formula  space group  system  functional  result  expt.
ScNaF4  R-3m  -  DFT-PBE  lattice parameter along the a axis 3.775 Å; lattice parameter c 18.48 Å; theoretical density 3.145 g/cm^3; average distance from each atom to its closest neighbor 2.151 Å; shortest F–X distance (X in the first shell) 2.005 Å; longest center-to-vertex distance in the F coordination polyhedron 2.666 Å  -
TmCr5Cd  P63/mmc  -  DFT-PBE  lattice parameter along the a axis 5.058 Å; lattice parameter c 19.72 Å  -
ordered W0.5Mo0.5  Cmmm  -1% isotropic strain within the (001) plane  DFT-PBE  lattice parameter along the a axis 3.141 Å; unit-cell parameter b 4.447 Å; lattice parameter c 13.58 Å; theoretical density 14.70 g/cm^3; average distance from each atom to its closest neighbor 2.722 Å; shortest Mo–X distance (X in the first shell) 2.722 Å  -
ZrV3Ru2B  Fd-3m  -  DFT-PBE  lattice parameter along the a axis 11.70 Å  -
AlB3N2P2  Cm  -  r2SCAN+D3(BJ)  lattice parameter along the a axis 15.68 Å; unit-cell parameter b 2.518 Å; lattice parameter c 5.143 Å; theoretical density 2.567 g/cm^3; average distance from each atom to its closest neighbor 1.626 Å; conventional unit cell angle β 107.8 degrees  -
YGe3  Cmcm  -  DFT-r2SCAN  lattice parameter along the a axis 4.024 Å; unit-cell parameter b 21.10 Å; lattice parameter c 3.897 Å; theoretical density 6.160 g/cm^3; average distance from each atom to its closest neighbor 2.604 Å; shortest Ge–X distance (X in the first shell) 2.469 Å  -
ordered Ta0.5Nb0.5Se0.5S0.5Te  P3m1  -  r2SCAN+D3(BJ)  lattice parameter along the a axis 3.533 Å; lattice parameter c 26.65 Å; theoretical density 7.379 g/cm^3; average distance from each atom to its closest neighbor 2.620 Å; shortest S–X distance (X in the first shell) 2.473 Å; longest center-to-vertex distance in the S coordination polyhedron 2.477 Å  -
WCr22C6  Fm-3m  -  DFT-PBE  lattice parameter along the a axis 10.60 Å  -
ordered Sn0.125Ge0.125Si0.75  R3m  pressurized to 1 GPa  DFT-PBE  lattice parameter along the a axis 7.953 Å; lattice parameter c 9.713 Å; theoretical density 3.369 g/cm^3; average distance from each atom to its closest neighbor 2.411 Å; shortest Ge–X distance (X in the first shell) 2.426 Å; longest center-to-vertex distance in the Ge coordination polyhedron 2.576 Å  -
BiRuO3  R3c  -1.6% isotropic strain within the (0001) plane  DFT-PBE  lattice parameter along the a axis 5.703 Å; lattice parameter c 13.14 Å; theoretical density 9.636 g/cm^3; average distance from each atom to its closest neighbor 2.120 Å; shortest O–X distance (X in the first shell) 2.059 Å; longest center-to-vertex distance in the O coordination polyhedron 2.063 Å  -
Fe2CoPd3Ni2  Pmmm  +1.5% isotropic strain within the (100) plane  DFT (LDA)  lattice parameter along the a axis 3.506 Å; unit-cell parameter b 3.762 Å; lattice parameter c 7.341 Å; theoretical density 10.41 g/cm^3; average distance from each atom to its closest neighbor 2.500 Å; shortest Pd–X distance (X in the first shell) 2.500 Å  -
MnRuCo2Pb2  P-3m1  uniaxial strain ∥ [1-100]: +1.5%  DFT-PBE  lattice parameter along the a axis 4.455 Å; lattice parameter c 5.639 Å; theoretical density 11.91 g/cm^3; average distance from each atom to its closest neighbor 2.677 Å; shortest Pb–X distance (X in the first shell) 2.635 Å; longest center-to-vertex distance in the Pb coordination polyhedron 3.085 Å  -
1T'-TaTe2  -  -  r2SCAN+D3(BJ)  lattice parameter along the a axis 14.81 Å; unit-cell parameter b 3.662 Å; lattice parameter c 9.443 Å; theoretical density 9.103 g/cm^3; average distance from each atom to its closest neighbor 2.736 Å; conventional unit cell angle β 111.2 degrees  a = 14.76, b = 3.63, c = 9.32 Å (X-ray diffraction at room temperature, on the paper's own axes), density 9.4 g/cm³
Pt2AgZn  Pmmm  -1% isotropic strain within the (100) plane  DFT-PBEsol  lattice parameter along the a axis 2.852 Å; unit-cell parameter b 3.632 Å; lattice parameter c 5.700 Å; theoretical density 15.85 g/cm^3; average distance from each atom to its closest neighbor 2.695 Å; shortest Pt–X distance (X in the first shell) 2.675 Å  -
Ag4PdCuSn2  Pm  -1.5% isotropic strain within the (001) plane  DFT-PBEsol  lattice parameter along the a axis 4.914 Å; unit-cell parameter b 4.580 Å; lattice parameter c 5.985 Å; theoretical density 10.34 g/cm^3; average distance from each atom to its closest neighbor 2.791 Å; shortest Sn–X distance (X in the first shell) 2.787 Å  -
Ga4N3As  Amm2  at 1.5 GPa  DFT-r2SCAN  lattice parameter along the a axis 3.361 Å; unit-cell parameter b 6.830 Å; lattice parameter c 9.605 Å; theoretical density 5.962 g/cm^3; average distance from each atom to its closest neighbor 2.020 Å; N-site bond length averaged over the 4 nearest neighbours 2.021 Å  -
TiWO5  Pmm2  uniaxial strain ∥ [010]: +0.8%  DFT-r2SCAN  lattice parameter along the a axis 3.808 Å; unit-cell parameter b 12.77 Å; lattice parameter c 3.805 Å; theoretical density 5.596 g/cm^3; average distance from each atom to its closest neighbor 1.819 Å; shortest Ti–X distance (X in the first shell) 1.743 Å  -
fcc Ti  -  -  DFT-PBEsol  lattice parameter along the a axis 4.060 Å; theoretical density 4.751 g/cm^3; average distance from each atom to its closest neighbor 2.871 Å  Ti (P63/mmc): density 4.5 g/cm³ (wire); Ti (fcc, Fm-3m): a = 4.02 Å (film, nanostructure, nanocrystalline, initial growth stage, ion-beam sputtered)
Zn7S5Se2  I-4m2  -  DFT-PBEsol  lattice parameter along the a axis 3.848 Å; lattice parameter c 38.03 Å; theoretical density 4.575 g/cm^3; average distance from each atom to its closest neighbor 2.343 Å; shortest Se–X distance (X in the first shell) 2.418 Å; longest center-to-vertex distance in the Se coordination polyhedron 2.418 Å  -
ordered Si2.5Ge0.5N4  Pm  -2.4% isotropic strain within the (100) plane  DFT-PBEsol  lattice parameter along the a axis 7.739 Å; unit-cell parameter b 2.869 Å; lattice parameter c 7.516 Å; theoretical density 3.690 g/cm^3; average distance from each atom to its closest neighbor 1.726 Å; shortest Ge–X distance (X in the first shell) 1.775 Å  -
SnSi5C6  P3m1  -  DFT-PBEsol  lattice parameter along the a axis 3.162 Å; lattice parameter c 15.60 Å; theoretical density 4.071 g/cm^3; average distance from each atom to its closest neighbor 1.901 Å; shortest Sn–X distance (X in the first shell) 2.047 Å; longest center-to-vertex distance in the Sn coordination polyhedron 2.187 Å  -
NbWO4  Cmmm  -  DFT-PBE  lattice parameter along the a axis 7.037 Å; unit-cell parameter b 7.101 Å; lattice parameter c 2.798 Å; theoretical density 8.094 g/cm^3; average distance from each atom to its closest neighbor 2.009 Å; shortest Nb–X distance (X in the first shell) 2.046 Å  -
CoZr3O4F6  Fm-3m  -  PBE+U  lattice parameter along the a axis 10.82 Å  -
AlB3N4  P-6m2  pressurized to 2 GPa  PBE+D3(BJ)  lattice parameter along the a axis 2.699 Å; lattice parameter c 12.36 Å; theoretical density 2.458 g/cm^3; average distance from each atom to its closest neighbor 1.558 Å; shortest N–X distance (X in the first shell) 1.558 Å; longest center-to-vertex distance in the N coordination polyhedron 1.558 Å  -